Computed values

When orthorhombic MgGeP2 (010) (Pna2_1) (film thickness 16.3 Å) is calculated with r2SCAN+rVV10, the E_vac − E_CBM is 4.05 eV.

When the (110) surface of orthorhombic tridymite (SiO2) (C2221) (13.2 Å film) is calculated with PBE+D3(BJ), the E_vac − E_CBM is 5.00 eV. In the lab, SiO2 (amorphous) shows an electron affinity of 0.9 eV (298 K).

We ran DFT (PBEsol) on the (110) surface of chalcopyrite InGaP2 (I-42d) (4.0 Å film) and found that its E_vac − E_CBM is 3.76 eV.

When monoclinic Si (110) (C2/m) (6.5 Å thick hydrogen-passivated film) is calculated with HSE06@PBE, the E_vac − E_CBM is 2.79 eV.

When A-type Sc2O3 (0001) (film thickness 11.1 Å) is calculated with DFT (PBEsol), the E_vac − E_CBM is 3.17 eV.

When monoclinic ordered Ga0.25Al0.75As (010) (Cm) (film thickness 6.0 Å) is calculated with r2SCAN meta-GGA, the E_vac − E_CBM is 4.45 eV.

We ran r2SCAN+D3(BJ) on a sheet of ZrSe3 (P21/m) (2 layers) and found that its E_vac − E_CBM is 4.92 eV.

We ran r2SCAN meta-GGA on zincblende Si0.5Ge0.5 (110) (F-43m) (3.9 Å thick hydrogen-passivated film) and found that its E_vac − E_CBM is 2.70 eV.

We ran HSE06@PBE on the (010) surface of HfZrO4 (Pc) (5.0 Å film) and found that its E_vac − E_CBM is 3.22 eV.

We ran HSE06@PBE on trigonal InCsI2 (10-10) (P-3m1) (film thickness 9.0 Å) and found that its E_vac − E_CBM is 2.40 eV.

When GaN (10-10) (film thickness 8.4 Å) is calculated with DFT (PBE), the E_vac − E_CBM is 4.15 eV. Measurements on the (10-10) surface of GaN (P63mc) find an electron affinity of 4.06 eV ((10-10) face, scanning tunnelling spectroscopy in vacuum).

We ran r2SCAN meta-GGA on the (110) surface of half-Heusler ScNiSb (F-43m) (4.3 Å film) and found that its E_vac − E_CBM is 3.40 eV.

When GaP (110) (film thickness 5.8 Å) is calculated with r2SCAN meta-GGA, the E_vac − E_CBM is 4.92 eV. Measurements on the (110) surface of GaP (F-43m) find an electron affinity of 3.74 eV ((110) face, photoemission ionisation energy less the band gap).

We ran DFT (PBE) on monoclinic ScGaO3 (100) (C2/m) (film thickness 12.7 Å) and found that its E_vac − E_CBM is 3.04 eV.

We ran DFT (PBE) on rhombohedral GaIn4As2Sb3 (11-20) (R3m) (film thickness 4.5 Å) and found that its E_vac − E_CBM is 3.74 eV.

We ran DFT (PBE) on orthorhombic Ta2O5 (010) (Pmmn) (film thickness 6.6 Å) and found that its E_vac − E_CBM is 3.66 eV. Measurements on Ta2O5 (phase not stated) find an electron affinity of 3.2 eV.